ZrVNi2Ge4 (P4mm), on the lattice of ZrTiNi2Ge4 | HSE06 | theoretical band gap 0.00 eV
L12 CrPt3 (Pm-3m) | AM05 | theoretical band gap 0.00 eV
AgInGa4Te4Se4 (No. 111) | HSE06 | volume 29.1 Å³/atom
In3P2As (No. 164) | r2SCAN | resistivity from phonons at 300 K (in the basal plane) 44.26 μΩ cm | resistivity from phonons at 300 K (along c) 45.88 μΩ cm | electron-phonon coupling constant λ 1.087 | electrons' mean free path at 300 K 2.852 nm
InGa4P5 (No. 160), -2% uniaxial strain along [0001] | r2SCAN | volume 21.1 Å³/atom
SnSTe (P63mc) | SCAN+rVV10 | density of states within about 0.2 eV of the Fermi level 0.267 states/eV per atom
sulfur (S) (No. 63), at 4 GPa | SCAN+rVV10 | volume 20.4 Å³/atom [experiment: S (Fddd) at ambient pressure: volume 25.32 Å³/atom (diffraction)]
LaMo2Si2C (P4/mmm) | PET-OMAD-S (machine-learned potential) | volume 16.0 Å³/atom
HfZr2Co3Zn3In3 (No. 44), +0.5% biaxial strain in the (001) plane | r2SCAN | volume 16.1 Å³/atom
InGa2PAs2 (No. 119) | r2SCAN+D3(BJ) | electron effective mass 0.06 m_e
Ga2AlNAs2 (No. 8) | r2SCAN | mean distance from the N site to its 4 nearest neighbours 2.027 Å
B4AlSb3As2 (No. 44), +2.25% uniaxial strain along [001], other dimensions held | PBEsol | density of states within about 0.2 eV of the Fermi level 0.101 states/eV per atom | energy relative to the unstrained cell 4.507 meV/atom | uniaxial stress, positive in tension 3.587 GPa
Al5P4Sb (No. 44) | r2SCAN | volume 22.1 Å³/atom
potassium aurate (KAuO2) (No. 12) | SevenNet-l3i5+D3(BJ) (machine-learned potential) (remark: without LO-TO splitting) | highest zone-center phonon 539 cm-1
CaPtGa (No. 194) | SevenNet-l3i5 (machine-learned potential) | volume 21.9 Å³/atom [experiment: CaPtGa (Pnma): volume 20.14 Å³/atom (diffraction)]
Cs3At2IBr3Cl3 (No. 8) | r2SCAN | density 4.520 g/cm³ | mean distance to the nearest neighbour 2.926 Å | lattice constant a 17.61 Å | lattice constant b 6.514 Å | lattice constant c 8.669 Å | β of the conventional cell 107.4 °
Sr2OIBr (No. 46), +0.75% biaxial strain in the (100) plane | PBEsol | energy relative to the unstrained cell 0.490 meV/atom | mean in-plane stress, positive in tension 0.352 GPa
CsCl-type AlPt | PET-OMAD-S (machine-learned potential) | elastic constant C11 168.6 GPa | elastic constant C12 193.3 GPa | elastic constant C44 82.63 GPa
GeSnS2Se2 (No. 8) | r2SCAN+D3(BJ) (remark: doubtful) | electron effective mass 0.51 m_e
Rh3Ir (No. 221), -3% uniaxial strain along [001] | HSE06 | theoretical band gap 0.00 eV
Mg5OTe4 (No. 119) | r2SCAN (remark: without LO-TO splitting) | highest zone-center phonon 392 cm-1
Cd3HgSTe3 (P3m1) | SOGGA11 (remark: doubtful) | mean electronic relative permittivity 7.311 | long-wavelength refractive index (mean over directions) 2.704
Zn5SeTe4 (No. 82) | PBEsol | hole mass (harmonic mean over directions) 0.190 m_e | shear modulus (Hill average) 24.97 GPa | Young's modulus (Hill average) 64.72 GPa | elastic constant C11 80.66 GPa | elastic constant C12 35.81 GPa
MgCd2S3 (No. 119), +1.5% uniaxial strain along [001] | PBEsol | energy relative to the unstrained cell 0.410 meV/atom | uniaxial stress, positive in tension 0.418 GPa
Sc3In2Al2N7 (R-3m), -2% biaxial strain in the (0001) plane | PBEsol (remark: without LO-TO splitting) | highest zone-center phonon 718 cm-1
Y2PdPtAu2Ag2 (No. 21) | PBEsol | theoretical band gap 0.00 eV
scheelite-type zirconium silicate, +2.4% biaxial strain in the (001) plane, other dimensions held | rigid-ion Morse (force field) | lowest optical phonon at the zone centre (negative if imaginary) 219.4 cm⁻¹
Ga4AlAs3N2 (No. 5) | PBEsol | hole mass (harmonic mean over directions) 0.877 m_e | shear modulus (Hill average) 57.07 GPa | Young's modulus (Hill average) 144.2 GPa | highest zone-centre vibration of the computed cell 583.8 cm⁻¹ | energy of mixing from Ga4AlN5 and Ga4AlAs5 in the I-4 structure 152.1 meV/atom | Poisson's ratio (Hill average) 0.263
AuLiCu2 (No. 123) | PBEsol | density of states within about 0.2 eV of the Fermi level 0.283 states/eV per atom | mean Fermi velocity 8.057 10⁵ m/s | shear modulus (Hill average) 45.95 GPa | Young's modulus (Hill average) 122.1 GPa | elastic constant C11 145.1 GPa | elastic constant C12 96.09 GPa
BaZnOSe (No. 156) | PBEsol | elastic constant C33 72.32 GPa | elastic constant C44 25.11 GPa | Poisson's ratio (Hill average) 0.328 | longitudinal speed of sound in a polycrystal 3.970 km/s | transverse speed of sound in a polycrystal 2.010 km/s | elastic Debye temperature 238.3 K
W3Mo5 (No. 115) | r2SCAN (remark: doubtful: the average over energy may be far from the value at the Fermi level itself, and can even change the other way) | density of states within about 0.2 eV of the Fermi level 0.500 states/eV per atom
Ag2SeI4 (No. 87) | optB88-vdW | hole mass (harmonic mean over directions) 1.291 m_e | shear modulus (Hill average) 7.63 GPa | Young's modulus (Hill average) 19.78 GPa | elastic constant C11 30.75 GPa | elastic constant C12 7.38 GPa